Calculated properties

According to DFT (PBEsol), Sr<sub>2</sub>SnGe<sub>2</sub> [P2/m] has a cell volume per atom of 27 Å3/atom.
At the DFT (r2SCAN) level, Sr<sub>5</sub>LaMg<sub>2</sub>Ag<sub>4</sub> [I4/mmm] shows an average DOS within approximately ±0.4 eV of the Fermi level of 0.774 states/eV per atom, a VRH shear modulus G of 13.94 GPa, a Hill-averaged Young's modulus of 36.01 GPa, a C<sub>11</sub> of 50.01 GPa, a C<sub>12</sub> of 18.09 GPa and a C<sub>13</sub> of 22.45 GPa.
According to PET-OMat-S (machine-learned potential), TiSi<sub>3</sub>C<sub>4</sub> [P-4m2] has a compression modulus of 189 GPa.
According to DFT (PBEsol), CaAuAs [P-6m2] (+4.5% uniaxial strain along [1-100]) has a lowest zone-center optical phonon frequency (negative if imaginary) of 29.66 cm⁻¹.
According to DFT (PBEsol), Cd2MnS3 [P63mc] (remark: not the ground state) has a Debye temperature (elastic) of 226.8 K.
According to DD-RSH-CAM, Cs<sub>2</sub>SeI<sub>4</sub> [I4/mmm] ((001) in-plane biaxial strain of +1.5%) has a calculated lowest direct bandgap of 3.720 eV.
Measurements on unstrained AlAs (zinc blende, F-43m) find a highest zone-centre phonon of 363 cm⁻¹ (Raman). At the r2SCAN+D4 level, zinc-blende aluminium arsenide ((111) in-plane biaxial strain of +1%) (remark: without LO-TO splitting) shows a highest phonon wavenumber at q = 0 (without LO–TO splitting) of 358 cm⁻¹.
According to HSE12, SnGe<sub>7</sub> [P-4m2] has a cell volume per atom of 24 Å3/atom.
At the DFT (r2SCAN) level, SrMg<sub>3</sub>SnN<sub>4</sub> [Cm] (+2.25% (001) biaxial strain, out-of-plane dimension fixed) shows an energy difference ΔE with respect to the unstrained lattice of 10.35 meV per atom and a mean biaxial stress (tension positive) of 4.941 GPa.
According to hybrid DFT (HSE06), tetragonal yttrium disilicide ((001) in-plane biaxial strain of +1%) has an average DOS within approximately ±0.2 eV of the Fermi level of 0.323 states/eV per atom, an energy difference ΔE with respect to the unstrained lattice of 1.388 meV per atom and a mean biaxial stress (tension positive) of 0.448 GPa.
According to DFT (r2SCAN), RbRaF<sub>6</sub> [Pm-3] (-1% strain applied along the [001] axis) has a D<sub>calc</sub> of 5.058 g cm⁻³, an average nearest-neighbor distance of 2.260 angstrom, a shortest Ra nearest-neighbour distance of 2.776 angstrom, a maximum distance from Ra to its first-shell neighbors of 2.796 angstrom and a mean transverse normal strain of 0.346 %.
According to DFT-LDA, CdHgZn<sub>2</sub>Se<sub>4</sub> [R3m] has a calculated energy gap of 0.0 eV.
As measured, SnO2 (rutile (cassiterite), P42/mnm) at ambient pressure has a highest zone-centre phonon of 773 cm⁻¹ (Raman). According to DFT (PBEsol), tetragonal rutile stannic oxide (under an applied pressure of 15 GPa) (remark: without LO-TO splitting) has a highest phonon wavenumber at q = 0 (without LO–TO splitting) of 818 cm⁻¹.
At the DFT (r2SCAN) level, Mg<sub>2</sub>SeTe [R-3m] ((0001) in-plane biaxial strain of -1.6%) shows an out-of-plane strain normal to (0001) of 0.885 %.
According to DFT-LDA, W<sub>2</sub>IrRu [P4/mmm] has an average DOS within approximately ±0.2 eV of the Fermi level of 0.749 states/eV per atom and a ⟨v<sub>F</sub>⟩ of 5.731 10⁵ m/s.
At the DD-RSH-CAM level, delafossite silver aluminum oxide [R-3m] shows a calculated lowest direct bandgap of 5.295 eV.